Simulation summary

At the GGA-PBEsol level, Hf2ZnCdO6 [R3] shows an εs of 18.0.
At the GGA-PBEsol level, MoZrO6 [Pmm2] shows a formation energy per atom of -1.94 eV per atom.
At the PBE+D3 level, K4Cl3Br [R-3m] (+1% biaxial strain in the (0001) plane) shows a volume per atom of 34.4 Å^3/atom.
According to GGA-PBEsol, V3TiO6 [R3] ((0001) biaxial strain, ε = +1%) has a density of states at the Fermi level of 0.592 states/eV per atom, a spin polarisation of the electronic states near the Fermi level of 34.10 %, a maximum atom-resolved spin moment of 1.251 μ_B, a total energy per atom referenced to zero strain of 1.789 meV atom⁻¹ and an average in-plane stress (σxx + σyy)/2 (tensile > 0) of 2.897 GPa.
According to GGA-PBEsol, hcp Ir (under biaxial strain of +2% in the (0001) plane, other dimensions fixed) (remark: doubtful) has an average Fermi velocity of 4.859 10⁵ m/s.
According to PET-OMat-S (machine-learned potential), spinel Rh2MgO4 [Fd-3m] (uniaxially strained by -3% along [001], zero transverse strain) has a total energy per atom referenced to zero strain of 7.275 meV atom⁻¹ and a uniaxial tensile stress (negative in compression) of -6.757 GPa.
According to PET-OMat-S (machine-learned potential), GaB5N5P [P3m1] has a formation energy per atom of -0.55 eV per atom.
According to GGA-PBE, VLaO3 [Imma] has a density of states N(E) averaged over approximately EF ± 0.2 eV of 0.550 states/eV per atom, a spin polarisation of the electronic states near the Fermi level of 98.85 % and a maximum atom-resolved spin moment of 1.736 μ_B. Experiment gives VLaO3 (distorted perovskite, Pnma) an ordered moment of 1.3 μB (for V, neutron scattering).
At the r2SCAN+rVV10 level, Sn2Ga2Te5 [P-3m1] shows a formation energy per atom of -0.23 eV per atom.
At the r²SCAN level, AlAgS2 [P3m1] (under uniaxial strain of +2% in the [1-100] direction) shows a minimum optical phonon frequency ω_min at the Γ point (imaginary modes negative) of 31.28 cm^-1, an average ε∞ of 6.774 and a directionally averaged long-wavelength refractive index of 2.603. Measurements on unstrained AlAgS2 (chalcopyrite, I-42d) find a refractive index of 2.3.
According to PBE+U, WMnO5 [P4/n] has a volume per atom of 12.7 Å^3/atom.
At the MACE-MPA-0 (machine-learned potential) level, NiS [P4/nmm] (under 2 GPa) shows a volume per atom of 15.2 Å^3/atom. Experiment gives NiS (R3m) at ambient pressure a volume of 13.96 Å³/atom (diffraction).
According to MACE-MPA-0 (machine-learned potential), MnP-type IrSi has a volume per atom of 14.4 Å^3/atom. As measured, it has a volume of 13.99 Å³/atom (diffraction).
At the GGA-PBEsol level, cubic AlLaO3 (under uniaxial strain of -1% in the [110] direction) shows a total energy per atom referenced to zero strain of 1.299 meV atom⁻¹ and a uniaxial tensile stress (negative in compression) of -3.656 GPa.
At the r²SCAN level, PtSn2ZrSe8 [C2/m] shows an average nearest-neighbor distance at the 3-coordinate Se site of 2.674 Å.
At the GGA-PBE level, gamma-TiCu [P4/nmm] (-2% uniaxial strain along [001]) shows a cell length a of 3.151 Å, a lattice parameter c of 5.803 Å, a theoretical density of 6.421 g cm⁻³, a mean distance to the closest neighbouring atom of 2.609 Å, a shortest Ti–neighbor distance in the first coordination shell of 2.638 Å and a first-shell Ti bond distance (max.) of 3.151 Å. As measured, unstrained TiCu (amorphous) has a density of 6.25 g/cm³. As measured, unstrained TiCu (TiCu type (B11), P4/nmm) has a = 3.11 Å (Ti-rich side).
At the LDA level, Mo4TaTi [P2/m] shows a volume per atom of 15.4 Å^3/atom.
At the GGA-PBEsol level, Ti2ZrHfO8 [Cmm2] shows a volume per atom of 11.4 Å^3/atom.
At the GGA-PBE level, Ti2ZrBa3O9 [Pmm2] (under 4 GPa) shows a me* of 0.74 m_0.
According to PBE+U, Al9RhIr2Gd2 [Cmcm] has a volume per atom of 17.0 Å^3/atom.
At the revTPSS level, FeBiO3 [R3c] ((0001) biaxial strain, ε = +0.5%) (remark: not the ground state) shows a net magnetization of 0.67 μB per atom. Experimentally, FeBiO3 (perovskite) has a saturation moment per atom of 0.01 μB (in a saturating field, 5 K, weak ferromagnetism of canted antiferromagnet, epitaxial film, SQUID magnetometry).
According to PBE0@PBE, Al3Ga2InN6 [P3m1] (under uniaxial strain of -1% in the [0001] direction) has a computed min. direct gap of 3.139 eV.
According to r²SCAN, Zn3Hg3SeTe5 [P3m1] ((0001) biaxial strain, ε = +1%) has a total energy per atom referenced to zero strain of 1.517 meV atom⁻¹ and an average in-plane stress (σxx + σyy)/2 (tensile > 0) of 0.808 GPa.
At the GGA-PBE level, Co7Ir3 [P3m1] shows a net magnetization of 1.27 μB per atom.
According to PET-MAD-S 1.6 (machine-learned potential), K3Sb [P63/mmc] (remark: without LO-TO splitting) has an ω_max(Γ) of 135 cm^-1.
According to PBE0@PBE, SnCO4 [I-4] (under biaxial strain of +2.4% in the (001) plane, other dimensions fixed) has a computed min. direct gap of 5.612 eV.
According to HSE, SnO2 [C2/c] has a computed min. direct gap of 2.554 eV. Experimentally, SnO2 (rutile, P42/mnm) has a band gap of 3.6 eV (single crystal).
At the Stillinger-Weber (force field) level, Zn4SSeTe2 [P-42m] (remark: without LO-TO splitting) shows an ω_max(Γ) of 407 cm^-1.
According to GGA-PBEsol, ordered GaAs0.5P0.5 [Cm] (under uniaxial strain of +2% in the [001] direction) has a cell length a of 6.748 Å, a lattice parameter b of 11.69 Å, a lattice parameter c of 6.570 Å, a theoretical density of 4.718 g cm⁻³, a mean distance to the closest neighbouring atom of 2.381 Å and a shortest P–neighbor distance in the first coordination shell of 2.349 Å.
At the r²SCAN level, α-Si3N4 ((11-20) biaxial strain, ε = -0.5%) shows a hole conductivity effective mass (directional harmonic mean) of 1.369 m_0.
According to GGA-PBEsol, Cd2SeTe [R-3m] (on the lattice of Sn2SeTe) has a density of states N(E) averaged over approximately EF ± 0.2 eV of 0.386 states/eV per atom and an average Fermi velocity of 3.856 10⁵ m/s.
At the GGA-PBEsol level, WAs2 [C2/m] shows a density of states N(E) averaged over approximately EF ± 0.2 eV of 0.391 states/eV per atom.